First-principles data

Cs2SnP2Se6 (P21/c) | optB88-vdW | cell parameter a: 10.191 angstrom | unit-cell edge length b: 13.084 angstrom | c-axis length: 10.974 angstrom | β: 93.94 °
Sc5Sn3 (P63/mcm) | revPBE | average volume per atom: 24.1 Å³/atom; vs lab value: volume = 22.85 Å³/atom (diffraction)
KBO2 (R-3c) | vdW-DF2 | cell parameter a: 12.926 angstrom | c-axis length: 7.331 angstrom; vs lab value: a = 12.76, c = 7.34 Å (diffraction)
wurtzite AlN (P63mc) | HSE06 | ω_max(Γ) with LO-TO splitting: 930 cm-1; vs lab value: zone-centre LO phonon = 890 cm⁻¹ (hexagonal, single crystal, A1, infrared spectroscopy)
paraelectric antimony sulfide iodide | PBEsol | cell parameter a: 8.468 angstrom | unit-cell edge length b: 4.037 angstrom | c-axis length: 10.176 angstrom; vs lab value: a = 8.49, b = 4.16, c = 10.1 Å (diffraction, on the paper's own axes)
CoGa3 (P42/mnm) | AM05 | magnetization M: 0.00 μ_B/atom
La3S4 (I-43d) | r2SCAN | compression modulus: 79 GPa; vs lab value: bulk modulus = 74 GPa
B1 table salt | rev-vdW-DF2 | compression modulus: 26 GPa; vs lab value: bulk modulus = 24.1 GPa
LaNi12B6 (Cmc21) | revPBE+D3 | P-wave velocity: 6.63 km/s | transverse sound velocity v_t: 3.63 km/s | Debye temperature θ_D: 560 K
Rb2CuVS4 (Fddd), based on the r²SCAN-rVV10 crystal structure | an optimally tuned hybrid with spin-orbit coupling | calculated energy gap: 2.87 eV
A15 Mo3Ga | PBEsol | cell parameter a: 4.914 angstrom; vs lab value: a = 4.943 Å (β-W type)
K3Ta2AsS11 (Cc) | revPBE+D3 | cell parameter a: 14.211 angstrom | unit-cell edge length b: 12.184 angstrom | c-axis length: 9.335 angstrom | β: 100.11 °